Q: What does PET-OMAD-S (machine-learned potential) give for NbP (space group I4_1md, No. 109)?
A: The shear modulus (Hill average) is 93.23 GPa, the Young's modulus (Hill average) is 237.9 GPa, the elastic constant C11 is 290.2 GPa, the elastic constant C12 is 153.2 GPa, the elastic constant C13 is 121.1 GPa and the elastic constant C33 is 237.1 GPa.
As measured, NbP (I41md) has a C11 of 350 GPa (tetragonal non-centrosymmetric, single crystal, 77 K, ultrasound pulse-echo) and a C33 of 270 GPa (tetragonal non-centrosymmetric, single crystal, 77 K, ultrasound pulse-echo).

Q: What does SevenNet-l3i5 (machine-learned potential) give for WZn2GeO6 (space group R3, No. 146)?
A: The shear modulus (Hill average) is 31.18 GPa, the Young's modulus (Hill average) is 84.44 GPa, the elastic constant C11 is 152.9 GPa, the elastic constant C12 is 73.90 GPa, the elastic constant C13 is 70.80 GPa and the elastic constant C33 is 132.8 GPa.

Q: What does PET-OMAD-S (machine-learned potential) give for Hg4BeSeTe4 (space group R3m)?
A: The shear modulus (Hill average) is 13.23 GPa, the Young's modulus (Hill average) is 36.10 GPa, the elastic constant C11 is 62.05 GPa, the elastic constant C12 is 33.16 GPa, the elastic constant C13 is 32.66 GPa and the elastic constant C33 is 82.63 GPa.

Q: What does PET-OMat-S (machine-learned potential) give for bcc Sb?
A: The shear modulus (Hill average) is 17.27 GPa, the Young's modulus (Hill average) is 47.38 GPa, the elastic constant C11 is 82.15 GPa, the elastic constant C12 is 51.32 GPa, the elastic constant C44 is 18.63 GPa and the Poisson's ratio (Hill average) is 0.372.
In the lab, Sb (R-3m) shows a shear modulus of 20.6 GPa, a Young's modulus of 77.9 GPa (as-cast) and a Poisson's ratio of 0.33 (293 K).

Q: What does PBEsol give for YSc2AlN4 (space group I4/mmm)?
A: The shear modulus (Hill average) is 141.1 GPa, the Young's modulus (Hill average) is 343.2 GPa, the elastic constant C11 is 356.2 GPa, the elastic constant C12 is 91.39 GPa and the elastic constant C13 is 123.6 GPa.

Task: estimate the PET-OMat-S (machine-learned potential) result for Si3P4 (space group P31c, No. 159).
Answer: shear modulus (Hill average) 34.95 GPa, Young's modulus (Hill average) 88.53 GPa, elastic constant C11 116.5 GPa, elastic constant C12 41.69 GPa, elastic constant C13 32.30 GPa and elastic constant C33 123.3 GPa

Q: What does PET-OMat-S (machine-learned potential) give for Ni2CoRuSi8 (space group P2/m, No. 10)?
A: The shear modulus (Hill average) is 39.66 GPa, the Young's modulus (Hill average) is 109.9 GPa, the Poisson's ratio (Hill average) is 0.385, the longitudinal speed of sound in a polycrystal is 6.473 km/s, the transverse speed of sound in a polycrystal is 2.796 km/s and the elastic Debye temperature is 393.1 K.

Q: What does SevenNet-l3i5 (machine-learned potential) give for A15 V3Si (space group Pm-3n)?
A: The shear modulus (Hill average) is 53.40 GPa, the Young's modulus (Hill average) is 145.7 GPa, the elastic constant C11 is 249.0 GPa, the elastic constant C12 is 143.2 GPa, the elastic constant C44 is 53.72 GPa and the Poisson's ratio (Hill average) is 0.364.
Experimentally, it has a Young's modulus of 213 GPa (ultrasonic), a C11 of 233.6 GPa (A15, single crystal, 77 K), a C12 of 120.9 GPa (A15, single crystal, 298 K), a C44 of 76.6 GPa (4.2 K) and a Poisson's ratio of 0.298.

Q: What does PET-OMat-S (machine-learned potential) give for ordered InP0.5As0.25Sb0.25 (space group Pm, No. 6)?
A: The shear modulus (Hill average) is 25.33 GPa, the Young's modulus (Hill average) is 64.42 GPa, the Poisson's ratio (Hill average) is 0.272, the Vickers hardness (empirical estimate) is 3.824 GPa, the longitudinal speed of sound in a polycrystal is 4.012 km/s and the transverse speed of sound in a polycrystal is 2.246 km/s.

Task: estimate the LDA result for GaAl2As2Sb (space group P3m1).
Answer: shear modulus (Hill average) 35.59 GPa, Young's modulus (Hill average) 90.45 GPa, elastic constant C11 117.3 GPa, elastic constant C12 42.08 GPa, elastic constant C13 34.83 GPa and elastic constant C33 133.5 GPa

Q: What does PET-OMat-S (machine-learned potential) give for WHfN2 (space group P-6, No. 174)?
A: The shear modulus (Hill average) is 147.0 GPa, the Young's modulus (Hill average) is 376.4 GPa, the elastic constant C11 is 454.6 GPa, the elastic constant C12 is 228.5 GPa, the elastic constant C13 is 158.2 GPa and the elastic constant C33 is 574.3 GPa.

Q: What does PET-MAD-S 1.6 (machine-learned potential) give for beta′-AgZn (space group Pm-3m, No. 221)?
A: The shear modulus (Hill average) is 20.22 GPa, the Young's modulus (Hill average) is 56.40 GPa, the elastic constant C11 is 90.78 GPa, the elastic constant C12 is 88.05 GPa, the elastic constant C44 is 61.00 GPa and the Poisson's ratio (Hill average) is 0.394.
Experiment gives it a C11 of 101.9 GPa (ultrasonic pulse-echo data of Matsuo 1980) and a C44 of 54.8 GPa (ultrasonic pulse-echo data of Matsuo 1980).

Task: estimate the PBEsol result for In4SbP3 (space group P-43m).
Answer: shear modulus (Hill average) 27.48 GPa, Young's modulus (Hill average) 71.34 GPa, elastic constant C11 83.37 GPa, elastic constant C12 46.59 GPa, elastic constant C44 35.98 GPa and Poisson's ratio (Hill average) 0.298

Q: What does MACE-MPA-0+D3(BJ) (machine-learned potential) give for ZnO?
A: The shear modulus (Hill average) is 38.96 GPa, the Young's modulus (Hill average) is 107.0 GPa, the elastic constant C11 is 198.2 GPa, the elastic constant C12 is 122.5 GPa, the elastic constant C13 is 104.1 GPa and the elastic constant C33 is 210.3 GPa.
In experiments on ZnO (P63mc), the shear modulus is 44.2 GPa (zincite, polycrystal, 298 K, 99% dense, ultrasonic interferometry), the Young's modulus is 124 GPa (wurtzite), the C11 is 209.7 GPa (zincite, single crystal, 298 K), the C12 is 121.1 GPa (single crystal), the C13 is 105.1 GPa (zincite, single crystal, 298 K) and the C33 is 210 GPa (wurtzite, single crystal).

Q: What does PBEsol give for Ag2CaGeO4 (space group I-42m, No. 121)?
A: The shear modulus (Hill average) is 8.61 GPa, the Young's modulus (Hill average) is 25.07 GPa, the elastic constant C11 is 119.0 GPa, the elastic constant C12 is 94.22 GPa and the elastic constant C13 is 83.88 GPa.

Q: What does SevenNet-l3i5+D3(BJ) (machine-learned potential) give for Ti2Si3C5 (space group R3m, No. 160)?
A: The shear modulus (Hill average) is 48.68 GPa, the Young's modulus (Hill average) is 132.8 GPa, the elastic constant C11 is 284.8 GPa, the elastic constant C12 is 111.8 GPa, the elastic constant C13 is 98.99 GPa and the elastic constant C33 is 281.5 GPa.

Task: estimate the MACE-MPA-0 (machine-learned potential) result for Co2YKO6 (space group P4/mmm, No. 123).
Answer: shear modulus (Hill average) 58.08 GPa, Young's modulus (Hill average) 153.4 GPa, elastic constant C11 195.3 GPa, elastic constant C12 79.10 GPa, elastic constant C13 125.8 GPa and elastic constant C33 283.7 GPa

Task: estimate the PET-OMAD-S (machine-learned potential) result for Ru3TaTi2 (space group Cmmm, No. 65).
Answer: shear modulus (Hill average) 91.41 GPa, Young's modulus (Hill average) 241.2 GPa, Poisson's ratio (Hill average) 0.319, longitudinal speed of sound in a polycrystal 5.600 km/s, transverse speed of sound in a polycrystal 2.885 km/s and elastic Debye temperature 393.4 K

Task: estimate the MACE-MPA-0 (machine-learned potential) result for Ir2PtCuAl8 (space group C222).
Answer: shear modulus (Hill average) 53.62 GPa, Young's modulus (Hill average) 143.2 GPa, Poisson's ratio (Hill average) 0.335, longitudinal speed of sound in a polycrystal 5.353 km/s, transverse speed of sound in a polycrystal 2.664 km/s and elastic Debye temperature 355.2 K

Q: What does PET-OMat-S (machine-learned potential) give for open-framework Si (Si24) (space group Cmcm)?
A: The shear modulus (Hill average) is 45.25 GPa, the Young's modulus (Hill average) is 113.0 GPa, the energy relative to the C2/m structure is 19.07 meV/atom, the Poisson's ratio (Hill average) is 0.248, the Vickers hardness (empirical estimate) is 6.833 GPa and the longitudinal speed of sound in a polycrystal is 7.988 km/s.
In the lab, Si (Fd-3m) shows a shear modulus of 66.6 GPa (isotropic aggregate from single-crystal data), a Young's modulus of 162 GPa and a longitudinal speed of sound of 9.04 km/s. In the lab, Si (diamond, Fd-3m) shows a Poisson's ratio of 0.27 (single crystal, 300 K) and a Knoop hardness of 1150 kgf/mm² (300 K).

Task: estimate the PET-OMat-S (machine-learned potential) result for RuGe (space group Pm-3m, No. 221).
Answer: shear modulus (Hill average) 66.63 GPa, Young's modulus (Hill average) 179.9 GPa, elastic constant C11 375.7 GPa, elastic constant C12 113.0 GPa, elastic constant C44 40.74 GPa and Poisson's ratio (Hill average) 0.350

Task: estimate the PET-OMAD-S (machine-learned potential) result for SiC (space group Fm-3m) (on the lattice of GeC).
Answer: shear modulus (Hill average) 107.5 GPa, Young's modulus (Hill average) 226.0 GPa, elastic constant C11 130.0 GPa, elastic constant C12 60.95 GPa, elastic constant C44 218.9 GPa and Poisson's ratio (Hill average) 0.051
Experimentally, unstrained SiC (phase not stated) has a shear modulus of 170 GPa (polycrystal, 298 K). Experimentally, unstrained SiC (α, P63mc) has a Young's modulus of 430 GPa (ceramic, extrapolated to zero porosity) and a Poisson's ratio of 0.16 (ceramic, 1% voids, 3.177 g/cm3).

Q: What does PBEsol give for LiNaAsPN4 (space group I-4, No. 82)?
A: The shear modulus (Hill average) is 69.72 GPa, the Young's modulus (Hill average) is 173.0 GPa, the elastic constant C11 is 235.3 GPa, the elastic constant C12 is 40.07 GPa and the elastic constant C13 is 85.36 GPa.

Task: estimate the GFN1-xTB (tight binding) result for Nb (space group Im-3m).
Answer: shear modulus (Hill average) 35.59 GPa, Young's modulus (Hill average) 95.47 GPa, elastic constant C11 141.5 GPa, elastic constant C12 79.49 GPa, elastic constant C44 39.03 GPa and Poisson's ratio (Hill average) 0.341
When it is measured, the shear modulus is 38 GPa (bcc), the Young's modulus is 110 GPa (bcc), the C11 is 247 GPa (single crystal, 300 K), the C12 is 132.9 GPa (298 K, ultrasonic pulse superposition), the C44 is 28.69 GPa (298 K, ultrasonic pulse superposition) and the Poisson's ratio is 0.38 (annealed).

Task: estimate the PBEsol result for ordered HgS0.75Se0.25 (space group P3m1, No. 156) (remark: doubtful).
Answer: shear modulus (Hill average) 14.70 GPa, Young's modulus (Hill average) 40.65 GPa, elastic constant C11 77.91 GPa, elastic constant C12 52.00 GPa, elastic constant C13 41.70 GPa and elastic constant C33 90.26 GPa

Q: What does PET-OMAD-S (machine-learned potential) give for MoNbTiSi6 (space group P2, No. 3)?
A: The shear modulus (Hill average) is 118.7 GPa and the Young's modulus (Hill average) is 286.9 GPa.

Q: What does PBEsol give for Be4SeS3 (space group P-43m)?
A: The shear modulus (Hill average) is 62.71 GPa, the Young's modulus (Hill average) is 153.4 GPa, the elastic constant C11 is 152.2 GPa, the elastic constant C12 is 62.39 GPa and the elastic constant C44 is 78.44 GPa.

Q: What does MACE-MPA-0 (machine-learned potential) give for L12 Al3Ti?
A: The shear modulus (Hill average) is 66.43 GPa, the Young's modulus (Hill average) is 167.0 GPa, the elastic constant C11 is 178.0 GPa, the elastic constant C12 is 82.81 GPa, the elastic constant C44 is 83.07 GPa and the Poisson's ratio (Hill average) is 0.257.
Experiment gives Al3Ti (tI8, I4/mmm) a shear modulus of 93 GPa (polycrystal, average of single-crystal constants). Experiment gives Al3Ti (I4/mmm) a Young's modulus of 220 GPa (nanoindentation) and a Poisson's ratio of 0.16 (single crystal).

Task: estimate the GFN1-xTB (tight binding) result for SnSi5Ge6 (space group Pmm2, No. 25).
Answer: shear modulus (Hill average) 36.07 GPa, Young's modulus (Hill average) 93.25 GPa, Poisson's ratio (Hill average) 0.293, Vickers hardness (empirical estimate) 5.446 GPa and longitudinal speed of sound in a polycrystal 5.516 km/s

Q: What does GFN1-xTB (tight binding) give for InP (space group P6_3/mmc, No. 194)?
A: The shear modulus (Hill average) is 41.28 GPa, the Young's modulus (Hill average) is 107.6 GPa and the energy relative to the wurtzite structure is 95.81 meV/atom.
In the lab, InP (F-43m) shows a Young's modulus of 89 GPa. In the lab, InP (zincblende, F-43m) shows a shear modulus of 36.5 GPa (isotropic polycrystal average).

Q: What does PET-OMat-S (machine-learned potential) give for Al3CuNi4 (space group P4/mmm, No. 123)?
A: The shear modulus (Hill average) is 43.58 GPa, the Young's modulus (Hill average) is 120.1 GPa, the elastic constant C11 is 194.9 GPa, the elastic constant C12 is 139.5 GPa, the elastic constant C13 is 161.4 GPa and the elastic constant C33 is 163.8 GPa.

Q: What does PET-MAD-S 1.6 (machine-learned potential) give for rock-salt LaAs (space group Fm-3m)?
A: The shear modulus (Hill average) is 44.77 GPa, the Young's modulus (Hill average) is 108.0 GPa, the elastic constant C11 is 156.5 GPa, the elastic constant C12 is 13.70 GPa and the elastic constant C44 is 32.45 GPa.